| Formula | Space group | Case | Method | Remark | Result | experimental value |
|---|---|---|---|---|---|---|
| Ga6AlSb7 | R3, rhombohedral | neutral aluminum-on-gallium antisite defect (site 2 of 2), 28-atom supercell, referenced to the pure elements | DFT-LDA | doubtful: it includes the strain energy of another functional's geometry | defect formation enthalpy ΔH_f -0.05 eV | - |
| Cs2RuO2Cl4 | I4/mmm | (100) surface, 10.9 Å film | DFT (r2SCAN) | - | ionisation energy 6.55 eV | - |
| Mg2V2O7 | C2/m | (110) surface, 15.1 Å film | hybrid DFT (HSE06) | - | calculated min. direct gap 4.501 eV | - |
| TaNbMo2C2 | P3m1 | Zr substituting for Ta, 1 in 4 | DFT (r2SCAN) | - | cell length a 3.108 Å; c lattice constant 9.576 Å; average distance from the dopant site to its 3 nearest neighbors 2.251 Å; ΔV/V (per-atom volumes) 1.270 % | - |
| Cd2HgSTe2 | I-4m2, tetragonal | - | DFT (PBEsol) | - | cell length a 4.455 Å; c lattice constant 18.66 Å | - |
| C | Fd-3m, cubic | - | DFT (PBEsol) | - | calculated min. direct gap 5.562 eV | smallest direct gap 7.3 eV (ultraviolet reflectance with Kramers-Kronig analysis) |
| BaLaNO | R3m, rhombohedral | neutral lithium interstitial, 28-atom supercell | DFT (r2SCAN) | - | greatest distance moved by any host atom 0.381 Å | - |
| MgB4 | Pnma, orthorhombic | substitutional gold on the boron site (6-fold site), on 1 of 32 sublattice sites | DFT (r2SCAN) | - | cell length a 5.547 Å; lattice constant b 4.411 Å; c lattice constant 7.656 Å; average distance from the dopant site to its 6 nearest neighbors 2.211 Å; ΔV/V (per-atom volumes) 5.267 % | - |